First-principles data

* Ta<sub>4</sub>Mo<sub>3</sub> (P6/mmm): SevenNet-l3i5 (machine-learned potential) bulk modulus 230 GPa
* SnGe2SiTe8 (P-4): r²SCAN (remark: doubtful: it relaxed to a cell whose proportions differ from the given one's by over 8%) hole mass (harmonic mean over directions) 0.421 m_e, shear modulus (Hill average) 8.72 GPa, Young's modulus (Hill average) 21.72 GPa, elastic constant C11 26.94 GPa, elastic constant C12 -0.25 GPa
* CoNiGeSi3 (R3m): vdW-DF-C09 energy of formation -0.38 eV/atom
* MoNi<sub>2</sub>Ga (P4/mmm): MACE-MPA-0 (machine-learned potential) shear modulus (Hill average) 72.69 GPa, Young's modulus (Hill average) 195.5 GPa, elastic constant C11 296.6 GPa, elastic constant C12 148.2 GPa, elastic constant C13 185.0 GPa, elastic constant C33 259.2 GPa
* Ru<sub>2</sub>RhCo (P2/m): r²SCAN density 11.80 g/cm³, mean distance to the nearest neighbour 2.619 Å, lattice constant a 4.527 Å, lattice constant b 2.635 Å, lattice constant c 4.550 Å, β of the conventional cell 109.3 °
* C49 zirconium disilicide: mBEEF volume 16.5 Å³/atom; vs expt.: volume = 16.71 Å³/atom (diffraction)
* CaAg<sub>2</sub>Te<sub>2</sub> (P-3m1): SCAN calculated smallest direct gap 1.270 eV
* Nb8AsP7 (Cmm2), at 3 GPa: GGA-PBEsol lowest optical phonon at the zone centre (negative if imaginary) 92.57 cm⁻¹
* Ti<sub>2</sub>PtPdGa<sub>2</sub> (P-6m2), 8 GPa: HSE lowest optical phonon at the zone centre (negative if imaginary) 68.07 cm⁻¹
* CaLaAg<sub>2</sub>As<sub>2</sub> (P-3m1): PET-OMat-S (machine-learned potential) lowest optical phonon at the zone centre (negative if imaginary) 39.64 cm⁻¹
* ordered Ba<sub>1.5</sub>Sr<sub>0.5</sub>HfSe<sub>4</sub> (C2): GGA-PBEsol static permittivity 10.8
* BaLiSi (P6<sub>3</sub>/mmc): GGA-PBEsol energy of formation -0.18 eV/atom
* Ga<sub>4</sub>Al<sub>2</sub>P<sub>3</sub>As<sub>3</sub> (P-4m2): PET-OMat-S (machine-learned potential) (remark: without LO-TO splitting) top optical phonon 424 cm-1
* Y<sub>2</sub>Pt<sub>3</sub>AuAl<sub>2</sub> (P3m1): PET-OMat-S (machine-learned potential) energy of formation -1.10 eV/atom
* CaCdAgIn (F-43m): r2SCAN+SOC energy of formation -0.32 eV/atom
* MgZn<sub>2</sub>Se<sub>2</sub>Te (Cm): GW (G0W0 from PBEsol) calculated band gap 2.47 eV